Computed values

Hf3ZrS8 (R-3m), +3.6% uniaxial strain along [1-100], other dimensions held
functional: HSE06+D3
remark: doubtful: two programs disagree under rev-vdW-DF2
energy difference ΔE with respect to the unstrained lattice: 12.25 meV per atom

trigonal W-Ni-Rh-Al compound W4NiRhAl6 (P-3m1)
functional: GGA-PBEsol
electronic DOS in a window of about ±0.4 eV centered on the Fermi energy: 0.379 states/eV per atom

cubic rubidium scandium ruthenium oxide (Rb2ScRuO6) (Fm-3m)
functional: LDA
average volume per atom: 12.5 Å3/atom

NdCuSi (P4/nmm)
functional: GGA-PBEsol
a: 4.093 Å
unit-cell edge length c: 6.649 Å
crystal density: 7.032 g/cc
average nearest-neighbour interatomic distance: 2.630 Å

monoclinic Cd3Se2Sn2Te3 (C2/m), -0.75% equibiaxial strain in (001)
functional: HSE
average volume per atom: 27.7 Å3/atom

rhombohedral lanthanum cobalt aluminum oxide (La2CoAlO6) (R-3)
functional: PBEsol+SOC
computed band gap Eg: 0.75 eV

RbNdO2 (R-3m)
functional: OFR2
net magnetization: 0.75 μB/atom

cubic chromium iron rhodium germanide (CrFeRhGe) (F-43m)
functional: mBEEF
formation energy from the elements: -0.20 eV/atom

monoclinic calcium lutetium titanium phosphide (CaLu2TiP4) (P2/m)
functional: r²SCAN
crystal density: 5.780 g/cc
average nearest-neighbour interatomic distance: 2.664 Å
a: 6.612 Å
unit-cell parameter b: 3.840 Å
unit-cell edge length c: 6.720 Å
∠(a, c) of the conventional cell: 108.9 °

Ti3Mo5 (P4/mmm)
functional: GGA-PBEsol
average volume per atom: 15.3 Å3/atom

rhombohedral S (R-3), -2.25% biaxial strain in the (11-20) plane
functional: r2SCAN+rVV10
average volume per atom: 22.3 Å3/atom
measured: unstrained S (R-3): volume = 24.10 Å³/atom (diffraction)

tetragonal Ta-W-Cu compound TaW6Cu (P4/mmm)
functional: SevenNet-0 (machine-learned potential)
average volume per atom: 15.9 Å3/atom